{"formula": "AlZnScO4", "sg": "R3m, no. 160", "case": "+2% biaxial strain in (0001), no Poisson relaxation", "xc": "GGA-PBEsol", "strain-induced change in total energy [meV/atom]": 10.20, "average in-plane stress (tensile positive) [GPa]": 7.632}
{"formula": "Sb2Se3", "sg": "Pnma, no. 62", "xc": "HSE06@PBE", "calculated bandgap [eV]": 1.19, "lab value": "band gap 1.2 eV (orthorhombic, 0 K, approximate)"}
{"formula": "MoTiSi4", "sg": "F222, no. 22", "case": "uniaxial strain ∥ [100]: -1%", "xc": "LDA", "calculated bandgap [eV]": 0.00}
{"formula": "Zr2Ba2N3F3", "sg": "P4mm, no. 99", "case": "(001)-plane biaxial strain: -1.5%", "xc": "PET-OMAD-S (machine-learned potential)", "average volume per atom [Å^3/atom]": 16.3}
{"formula": "RbO4I", "sg": "F-43m, no. 216", "case": "pressurized to 3 GPa", "xc": "PBE0", "calculated Eg (direct) [eV]": 4.359}
{"formula": "HfZrSi2O8", "sg": "I-4m2", "case": "+4.5% biaxial strain in the (001) plane", "xc": "HSE03", "calculated bandgap [eV]": 5.96}
{"formula": "Zr3Si3N8", "sg": "R3, no. 146", "case": "(0001)-plane biaxial strain: -2.4%", "xc": "GGA-PBEsol", "average volume per atom [Å^3/atom]": 11.2}
{"formula": "MgGe2Sn3O6", "sg": "P4mm, no. 99", "xc": "LDA", "calculated Eg (direct) [eV]": 1.960}
{"formula": "Co3NiSiGe", "sg": "Pm", "case": "+1.5% biaxial strain in the (010) plane", "xc": "GGA-PBE", "average DOS within approximately ±0.4 eV of the Fermi level [states/eV per atom]": 0.866, "spin polarization near the Fermi level [%]": -29.19, "maximum atom-resolved spin moment [μ_B]": 0.795, "strain-induced change in total energy [meV/atom]": 4.389, "average in-plane stress (tensile positive) [GPa]": 4.065}
{"formula": "NiScLuO4", "sg": "I4mm, no. 107", "xc": "GGA-PBEsol", "magnetic moment per atom [μB per atom]": 0.08}
{"formula": "Mn6GaCuN2", "sg": "Fm-3m", "xc": "PET-OMat-S (machine-learned potential)", "lowest zone-centre optic mode frequency (negative when imaginary) [cm⁻¹]": 110.0}
{"formula": "Pt2TiS3Se3", "sg": "P3m1, no. 156", "xc": "rev-vdW-DF2", "average volume per atom [Å^3/atom]": 20.0}
{"formula": "AlLaH6", "sg": "R-3m, no. 166", "case": "(0001)-plane biaxial strain: +0.5%", "xc": "GGA-PBEsol", "lattice constant a [Å]": 6.467, "lattice parameter c [Å]": 6.243, "density [g/cm^3]": 3.788, "⟨dNN⟩ [Å]": 1.821, "minimum first-shell coordination distance d_min of La [Å]": 2.403, "longest La–X distance (X = first-shell neighbor) [Å]": 2.408, "lab value": "unstrained AlLaH6 (R-3m): a = 6.527, c = 6.321 Å (powder, diffraction refinement)"}
{"formula": "TiZrBa2O6", "sg": "Fm-3m, no. 225", "xc": "revPBE", "remark": "doubtful: it includes the strain energy of another functional's geometry", "structural energy difference relative to the P4/mmm form [meV/atom]": -8.81}
{"formula": "RuTiPb2O6", "sg": "I4/m, no. 87", "case": "uniaxial strain ∥ [001]: -1.6%", "xc": "r²SCAN", "magnetic moment per atom [μB per atom]": 0.20}
{"formula": "HfSTe", "case": "2D sheet", "xc": "GGA-PBE", "lowest zone-centre optic mode frequency (negative when imaginary) [cm⁻¹]": 85.91}